{"formula": "AlCu", "case": "(11-20)-oriented film, ~8 Å thick ({110} of the parent cubic lattice)", "xc": "DFT-PBEsol", "electron work function [eV]": 4.5}
{"formula": "Si2AsP3O14", "sg": "P1", "xc": "DFT-r2SCAN", "remark": "doubtful: it includes the strain energy of another functional's geometry", "formation energy referenced to the P21/c phases of SiP2O7 and SiAs2O7 [meV atom⁻¹]": 7.601}
{"formula": "ordered Sn0.0625Ge0.0625Si0.875", "sg": "Amm2", "xc": "PET-MAD-S 1.6 (machine-learned potential)", "shear modulus (VRH average) [GPa]": 50.57, "Young's modulus (Voigt–Reuss–Hill average) [GPa]": 125.7, "maximum zone-centre vibrational frequency of the computational cell [1/cm]": 503.0, "formation energy referenced to the I-42m phases of GeSi7 and SnSi7 [meV atom⁻¹]": 4.555}
{"formula": "Pt2Ni3(100) surface", "sg": "C2/m", "case": "7.5 Å slab", "xc": "DFT-PBE", "E_surf [J/m^2]": 2.1}
{"formula": "Se", "sg": "P3_121", "case": "neutral H interstitial defect (H_i), 27-atom simulation cell, with respect to the elemental phases", "xc": "PBE+D3(BJ)", "E_form [eV]": 0.8}
{"formula": "In2Ga2As3Sb", "sg": "Pm", "xc": "DFT-HSE06", "remark": "doubtful: the step to a band edge, which was taken from another method's bands, may not hold here", "calculated E_gap [eV]": 0.0}
{"formula": "2H-SnS2", "case": "isolated sheet, 3-layer slab", "xc": "PBE+D3(BJ)", "CBM depth below vacuum [eV]": 5.2, "experiment": "SnS2 (P-3m1): electron affinity = 4.16 eV (single crystal, 300 K, slight surface contamination, possible band bending, XPS and IPES)"}
{"formula": "TaWMo(100) surface", "sg": "Fmm2", "case": "6.4 Å slab", "xc": "DFT-PBEsol", "E_surf [J/m^2]": 3.9}
{"formula": "TiMoN(100) surface", "sg": "Imma", "case": "6.2 Å slab", "xc": "DFT-PBEsol", "E_surf [J/m^2]": 2.3}
{"formula": "Pd2Ni5IrSi8", "sg": "Cm", "xc": "DFT-r2SCAN", "formation energy from the elements [eV atom⁻¹]": -0.5}
{"formula": "InGaCuO4", "sg": "R3m", "case": "neutral In vacancy, 28-atom cell", "xc": "DFT-PBE", "mean outward NN displacement Δr around the defect [angstrom]": 0.211, "largest displacement magnitude among host-lattice atoms [angstrom]": 0.232}
{"formula": "In2Al3As4Sb", "sg": "Cm", "case": "neutral Al monovacancy (V_Al) (site 1 of 3), 30 atoms/cell", "xc": "PBE+D4", "remark": "doubtful: the moment doesn't fit the electron count, so bands are partly filled on this k-mesh", "total spin magnetic moment of the cell [μ_B]": 1.445, "largest atomic spin magnetic moment [μ_B]": 0.429}
{"formula": "Y2TaNbO8", "sg": "C2", "case": "Hf substitutional on Y (Hf_Y) (site 2 of 2), on 1 of 4 sublattice sites", "xc": "rSCAN", "total spin magnetic moment of the cell [μ_B]": 1, "largest atomic spin magnetic moment [μ_B]": 0.727}
{"formula": "RbGeCl3(100) surface", "sg": "P2_1/m", "case": "10.9 Å slab", "xc": "DFT-PBEsol", "ionization potential [eV]": 5.9}
{"formula": "Hf2TiIrSi4", "sg": "Pm", "case": "Zr substitutional on Hf (Zr_Hf) (site 1 of 2), 25% Zr-doped", "xc": "DFT-r2SCAN", "a-axis length [angstrom]": 5.032, "unit cell dimension b [angstrom]": 3.781, "c [angstrom]": 6.598, "average bond length at the dopant site (7 nearest neighbors) [angstrom]": 2.667, "ΔV/V (per-atom volumes) [%]": 0.553}
{"formula": "PbZrBr6", "sg": "P312", "xc": "rev-vdW-DF2", "formation energy from the elements [eV atom⁻¹]": -1.5}
{"formula": "ordered GaP0.5As0.5", "sg": "Pm", "case": "Ge substitutional on As (Ge_As) (site 1 of 3), on 1 of 6 sublattice sites", "xc": "DFT (LDA)", "calculated max. energy gap near EF [eV]": 0.626, "calculated highest occupied to lowest unoccupied eigenvalue gap [eV]": 0.000, "experiment": "undoped GaP0.5As0.5 (alloy, F-43m): band gap = 2.0 eV (300 K)"}
{"formula": "TaNbMo2Al12", "sg": "Pmmm", "xc": "DFT-PBEsol", "formation energy from the elements [eV atom⁻¹]": -0.3}
{"formula": "PtAu2Cu9(0001) surface", "sg": "P-3m1", "case": "6.4 Å slab", "xc": "DFT-PBEsol", "E_surf [J/m^2]": 1.5}
{"formula": "Sc4InN5", "sg": "I4/m", "case": "neutral N vacancy (next to 1 In and 5 Sc), 30-atom cell", "xc": "DFT-PBEsol", "mean outward NN displacement Δr around the defect [angstrom]": 0.057, "largest displacement magnitude among host-lattice atoms [angstrom]": 0.264}
{"formula": "In3AlGa2N6", "sg": "P31m", "xc": "r²SCANh", "remark": "doubtful: it includes the strain energy of another functional's geometry", "formation energy referenced to the P3m1 phases of InAlN2 and InGaN2 [meV atom⁻¹]": -1.333}
{"formula": "MnP-type CrP", "sg": "Pnma", "xc": "DFT-PBEsol", "density of electronic states g(E) within roughly 0.2 eV on either side of the Fermi level [states/eV per atom]": 0.816}
{"formula": "Ni2GeSi", "sg": "P21/m", "case": "(001) surface, 5.7 Å film", "xc": "DFT-PBEsol", "electron work function [eV]": 4.4}
{"formula": "Mg2CdZnO4", "sg": "Cm", "case": "neutral O vacancy (site 2 of 8), 32-atom cell", "xc": "DFT-r2SCAN", "mean outward NN displacement Δr around the defect [angstrom]": -0.029, "largest displacement magnitude among host-lattice atoms [angstrom]": 0.496}